1. rock-salt indium arsenide [Fm3̄m, #225]: PW91 electronic density of states near the Fermi level (within about 0.2 eV) 0.608 states/eV per atom, Fermi velocity averaged over the Fermi surface 8.017 10⁵ m/s
2. TaW [Cmmm, #65]: rSCAN electronic density of states near the Fermi level (within about 0.2 eV) 0.750 states/eV per atom, Fermi velocity averaged over the Fermi surface 6.441 10⁵ m/s
3. Hf3Nb2C5 [R-3m]: GGA-PBEsol electronic density of states near the Fermi level (within about 0.2 eV) 0.291 states/eV per atom
4. PdPtMn₂ [F4̄3m, #216]: WC (remark: not the ground state) electronic density of states near the Fermi level (within about 0.2 eV) 0.988 states/eV per atom, Fermi velocity averaged over the Fermi surface 3.243 10⁵ m/s, spin polarization near the Fermi level -26.15 %, maximum local spin moment 3.790 μB [lab value: PdPtMn2 (alloy, P4/mmm): ordered moment 4.09 μB (for Mn, 296 K, neutron powder diffraction)]
5. B2 IrAl: WC (remark: doubtful) electronic density of states near the Fermi level (within about 0.2 eV) 0.274 states/eV per atom
6. LaBiFe₂O₆ [R32, #155], at 5 GPa: GGA-PBEsol electronic density of states near the Fermi level (within about 0.2 eV) 0.587 states/eV per atom, spin polarization near the Fermi level -59.97 %, maximum local spin moment 2.481 μB
7. TaWO5 [Amm2], +4.5% biaxial strain in the (100) plane, other dimensions held: GGA-PBEsol electronic density of states near the Fermi level (within about 0.2 eV) 0.366 states/eV per atom, energy difference ΔE with respect to the unstrained lattice 80.18 meV/atom, mean in-plane stress σ∥ (positive = tensile) 18.36 GPa
8. ZrNb₂N₃ [P3̄m1, #164]: MS2 electronic density of states near the Fermi level (within about 0.2 eV) 0.418 states/eV per atom
9. NaYPb2O6 [P4/mmm]: GGA-PBEsol (remark: doubtful) electronic density of states near the Fermi level (within about 0.2 eV) 0.058 states/eV per atom
10. Ta₂VC₃ [Immm, #71], +2.4% biaxial strain in the (001) plane, other dimensions held: DFT-LDA electronic density of states near the Fermi level (within about 0.2 eV) 0.480 states/eV per atom
11. ZrWHf2N4 [P-3m1]: GGA-PBEsol electronic density of states near the Fermi level (within about 0.2 eV) 0.444 states/eV per atom
12. ordered In₀.₅Ga₀.₅Bi [P4/mmm, #123]: r²SCAN electronic density of states near the Fermi level (within about 0.2 eV) 0.493 states/eV per atom, Fermi velocity averaged over the Fermi surface 10.15 10⁵ m/s
13. Pt₂NiCu₃ [P3̄m1, #164]: GGA-PBE electronic density of states near the Fermi level (within about 0.2 eV) 0.822 states/eV per atom, spin polarization near the Fermi level -49.17 %, maximum local spin moment 0.706 μB
14. PbSn [R3̄m, #166], +3% biaxial strain in the (10-10) plane, other dimensions held: PW91 electronic density of states near the Fermi level (within about 0.2 eV) 0.575 states/eV per atom, Fermi velocity averaged over the Fermi surface 11.91 10⁵ m/s
15. calcium digermanide [Cmmm, #65]: GGA-PBEsol electronic density of states near the Fermi level (within about 0.2 eV) 0.402 states/eV per atom, energy per atom referenced to the R3̄m structure 90.91 meV/atom
16. WReSe₄ [P6̄m2, #187]: GGA-PBE electronic density of states near the Fermi level (within about 0.2 eV) 0.555 states/eV per atom
17. Sn₂S₂SeTe [P3m1, #156], -1% biaxial strain in the (0001) plane: RPBE+D3 electronic density of states near the Fermi level (within about 0.2 eV) 0.241 states/eV per atom
18. HgF [F-43m]: r²SCAN+D3(BJ) electronic density of states near the Fermi level (within about 0.2 eV) 0.389 states/eV per atom, Fermi velocity averaged over the Fermi surface 6.264 10⁵ m/s, energy per atom referenced to the I4/mmm structure 471.7 meV/atom
19. Fe₂CoNi₅ [Pmmm, #47], -1.6% biaxial strain in the (100) plane: GGA-PBE electronic density of states near the Fermi level (within about 0.2 eV) 0.656 states/eV per atom, spin polarization near the Fermi level -55.07 %, maximum local spin moment 2.764 μB
20. potassium copper trichloride [Pm3̄m, #221]: revPBE+D3(BJ) electronic density of states near the Fermi level (within about 0.2 eV) 0.319 states/eV per atom
21. niobium carbide [P6₃/mmc, #194]: WC electronic density of states near the Fermi level (within about 0.2 eV) 0.468 states/eV per atom, Fermi velocity averaged over the Fermi surface 5.754 10⁵ m/s
22. MgCu2-type ScAl₂: GGA-PBE (remark: doubtful) electronic density of states near the Fermi level (within about 0.2 eV) 0.601 states/eV per atom
23. Mo₃Fe₃AlGe [Pm, #6]: GGA-PBE electronic density of states near the Fermi level (within about 0.2 eV) 0.786 states/eV per atom, spin polarization near the Fermi level -2.60 %, maximum local spin moment 2.145 μB
24. LaRu₃Si₂ [P6/mmm, #191]: GGA-PBE electronic density of states near the Fermi level (within about 0.2 eV) 0.870 states/eV per atom
25. IrPtGeSi [P21/m]: RPBE electronic density of states near the Fermi level (within about 0.2 eV) 0.152 states/eV per atom
26. Hf₃ZrC₃As [Pmmm, #47]: DFT-LDA electronic density of states near the Fermi level (within about 0.2 eV) 0.233 states/eV per atom
27. YInGa₂N₄ [Pmmm, #47], at 10 GPa: vdW-DF (remark: doubtful) electronic density of states near the Fermi level (within about 0.2 eV) 0.135 states/eV per atom
28. ScIrSi₃ [I4mm, #107]: LAK electronic density of states near the Fermi level (within about 0.2 eV) 0.264 states/eV per atom
29. WRe [Pm3̄m, #221], at 16 GPa: GGA-PBE electronic density of states near the Fermi level (within about 0.2 eV) 0.811 states/eV per atom, Fermi velocity averaged over the Fermi surface 6.446 10⁵ m/s
30. Ga2BiBr [P-6m2], on the lattice of Ga2BiI: revPBE electronic density of states near the Fermi level (within about 0.2 eV) 0.241 states/eV per atom
31. CsCl-type PdLi [Pm3̄m, #221]: r²SCAN electronic density of states near the Fermi level (within about 0.2 eV) 0.297 states/eV per atom, Fermi velocity averaged over the Fermi surface 8.301 10⁵ m/s
32. Hf₂ZrMoN₄ [P3m1, #156]: revPBE electronic density of states near the Fermi level (within about 0.2 eV) 0.387 states/eV per atom